Simulation summary

[WC] cubic BaF₂ in Fm3̄m: volume = 19.4 Å³ per atom; vs observed: volume = 19.86 Å³/atom (diffraction)
[EAM (force field)] PtNi in R-3m: volume = 12.7 Å³ per atom
[WC] LaH₂F in P6/mmm, ε_[112̄0] = +1.6%, uniaxial: volume = 17.4 Å³ per atom
[MACE-MPA-0 (machine-learned potential)] body-centered cubic Zr: volume = 23.3 Å³ per atom; vs observed: volume = 23.72 Å³/atom (diffraction)
[DFT (LDA)] LiMoPO5 in Pnma: volume = 10.8 Å³ per atom
[rigid-ion Morse (force field)] GeSi₂O₆ in C222, -2.4% equibiaxial strain in (001): volume = 14.6 Å³ per atom
[PET-OMat-S (machine-learned potential)] Cs2PbCuBr6 in Fm-3m: volume = 34.7 Å³ per atom
[DFT-PBEsol] ScInN2 in P4/mmm, +1.5% uniaxial strain along [001]: volume = 12.0 Å³ per atom
[DFT-PBEsol] HfRuP in P6̄2m: volume = 14.6 Å³ per atom
[DFT-PBE] In in I41/amd: volume = 28.4 Å³ per atom; vs observed: In (I4/mmm): volume = 26.02 Å³/atom (diffraction)
[DFT-PBE] Ni₂PtPd in P4/mmm: volume = 13.3 Å³ per atom
[MACE-MPA-0 (machine-learned potential)] NaLaTi₂O₆ in Fm3̄m: volume = 11.9 Å³ per atom